GGA-PBE predicts that a two-dimensional structure of VSe2 has a net spin moment of 0.32 Bohr magnetons per atom. GGA-PBEsol predicts that CrNbCSi (R3m) has an electronic DOS in a window of about ±0.2 eV centered on the Fermi energy of 0.920 states/eV per atom, a ⟨vF⟩ of 2.626 10⁵ m/s, a spin polarisation in the vicinity of the Fermi level of -11.07 % and a maximum local spin moment of 0.326 μ_B. GGA-PBEsol predicts that WGe (P2_13) has a mean atomic volume of 15.2 A^3/atom. HSE06@PBE gives CaCN2 (R-3m) (applied [0001]–[1-100] shear of +1.5%) a theoretical minimum direct band gap of 5.524 eV. LDA predicts that PtNiTe2 (R3m) has an electronic DOS in a window of about ±0.2 eV centered on the Fermi energy of 0.501 states/eV per atom and a ⟨vF⟩ of 7.031 10⁵ m/s. GGA-PBEsol predicts that Hf2Ti5N7 (Immm) (ε_biax = -2.4% in the (001) plane) has a longest Hf bond length in the first coordination shell of 2.244 Å and a strain perpendicular to the (001) plane of 1.697 %. LDA predicts that ZrSi (Cmmm) has a heat of formation of -0.65 eV/atom. When ZrSi (phase not stated) is measured, the formation enthalpy is -155 kJ/mol (298 K). GLLB-SC gives ZrNBr (Pmmn) a theoretical bandgap energy of 3.49 eV. GGA-PBE gives ordered In0.75Ga0.25Te (I422) (uniaxial strain ε = -2.4% along [001]) (remark: doubtful: so small a gap may close between the k-points) a theoretical bandgap energy of 0.06 eV. PET-OMAD-S (machine-learned potential) gives HfVN2 (P-6m2) an elastic stiffness c44 of 113.1 GPa, an isotropic Poisson ratio (VRH) of 0.279, a polycrystalline longitudinal elastic wave velocity vl of 6.540 km s⁻¹, a transverse acoustic velocity vT in polycrystalline form of 3.620 km s⁻¹ and a ΘD (elastic) of 560.3 K. GGA-PBEsol predicts that hexagonal close-packed Pd has an electronic DOS in a window of about ±0.2 eV centered on the Fermi energy of 2.308 states/eV per atom, a ⟨vF⟩ of 2.536 10⁵ m/s, an arithmetic mean of the Voigt and Reuss shear moduli of 44.42 GPa, a modulus of elasticity (Hill average) of 124.2 GPa, an elastic stiffness c11 of 278.5 GPa and an elastic stiffness c12 of 190.3 GPa. Experimentally, Pd (Fm-3m) has a Young's modulus of 121 GPa. Experimentally, Pd (fcc, Fm-3m) has a shear modulus of 46.1 GPa. MACE-MPA-0 (machine-learned potential) predicts that Sn2InN (P6_3/mmc) has a heat of formation of 0.31 eV/atom. r²SCAN predicts that TaNb4CN4 (Amm2) has a unit cell dimension a of 2.872 Å, a lattice constant b of 2.971 Å, a c of 25.71 Å, a volumetric mass density of 9.395 g/cm^3, a mean distance to the closest neighbouring atom of 2.225 Å and a shortest N–neighbor distance in the first coordination shell of 2.196 Å. GGA-PBE gives ordered ZnS0.5Se0.5 (P3m1) (uniaxial strain ε = +2% along [11-20]) an average lateral strain of -0.570 %. GGA-PBE predicts that NbMoAs2 (Pmm2) has an electronic DOS in a window of about ±0.2 eV centered on the Fermi energy of 0.426 states/eV per atom and a ⟨vF⟩ of 4.004 10⁵ m/s. GFN1-xTB (tight binding) gives PbSi3C2Ge2 (R3m) a mean atomic volume of 17.4 A^3/atom. GGA-PBE gives Ga6PAs2Sb3 (Pm) (uniaxial strain ε = +0.75% along [001]) a mean atomic volume of 26.3 A^3/atom. GGA-PBEsol predicts that VSeO4 (P21/c) (spins ferromagnetic) has a mean atomic volume of 12.6 A^3/atom. GGA-PBEsol predicts that W (Im-3m) has an electronic DOS in a window of about ±0.2 eV centered on the Fermi energy of 0.462 states/eV per atom, a ⟨vF⟩ of 8.222 10⁵ m/s, a direction-averaged ωp of 7.773 eV and an orientation-averaged ρλ product of 7.936 10⁻¹⁶ Ω m². As measured, it has a plasma energy of 6.4 eV. As measured, W (Im-3m) has a product of resistivity and mean free path of 10.1 10⁻¹⁶ Ω m² (film, by Fuchs' model, Fuchs-Sondheimer fit of resistivity against thickness). PET-OMat-S+D3(BJ) (machine-learned potential) gives ScAgSe2 (P2_12_12_1) a mean atomic volume of 21.4 A^3/atom. r²SCAN gives Ni4TiGeO8 (F-43m) a net spin moment of 0.00 Bohr magnetons per atom. GGA-PBE gives Mn2AuIn (P4/mmm) a unit cell dimension a of 3.417 Å, a c of 5.920 Å, a volumetric mass density of 10.13 g/cm^3, a mean distance to the closest neighbouring atom of 2.777 Å, a shortest In–neighbor distance in the first coordination shell of 2.898 Å and a longest In bond length in the first coordination shell of 2.960 Å. PBE+D3(BJ) predicts that W3VS7Se (P3m1) (ε_biax = +1.2% in the (0001) plane) has a theoretical bandgap energy of 0.00 eV. HSE predicts that 4H-SnS2 (P6_3mc) has a theoretical minimum direct band gap of 2.241 eV. Measurements on SnS2 (P-3m1) find a smallest direct gap of 2.88 eV (optical measurement).